At the DFT (PBEsol) level, θ-aluminum oxide (C2/m) shows a mean atomic volume of 9.4 Å3/atom. As measured, it has a volume of 9.37 Å³/atom (diffraction). According to DFT (r2SCAN), neutral antisite I on the Ge sublattice (IGe) in CsGeBrI2 (P1) (simulation box of 30 atoms) (remark: doubtful) has a cell spin magnetic moment of 0.252 μB and a largest atomic spin magnetic moment of 0.063 μB. At the DFT (PBEsol) level, TiIr2 (C2/m) shows a D(E) averaged from about 0.4 eV below to about 0.4 eV above E_F of 0.609 states/eV per atom. According to PET-MAD-S 1.6 (machine-learned potential), a (100)-oriented surface of LaAu2Zn2 (I4/mmm) (8.2 Å slab) has a surface energy of 1.15 J/m². According to hybrid DFT (HSE06), a Hf dopant on a Sc site (HfSc) (next to 4 Au and 4 Cu) in Sc3Au2Cu (P-3m1) (5.56% Hf doping) has a D(E) averaged from about 0.4 eV below to about 0.4 eV above E_F of 0.496 states/eV per atom. At the SOGGA level, a (11-20)-oriented surface of RhPtCu2 (R3m) (5.3 Å slab) shows a D(E) averaged from about 0.2 eV below to about 0.2 eV above E_F of 1.254 states/eV per atom. At the DFT (PBEsol) level, a neutral Ga vacancy (VGa) (12-fold site) in UFeGa5 (P4/mmm) (28-atom host supercell, chemical potentials taken from the elemental phases) shows a defect formation enthalpy ΔH_f of 2.28 eV. At the DFT (LDA) level, a (100)-oriented surface of IrRh2Co4 (C2/m) (4.2 Å slab) (remark: doubtful: it includes the strain energy of another functional's geometry) shows a surface energy of 3.03 J/m².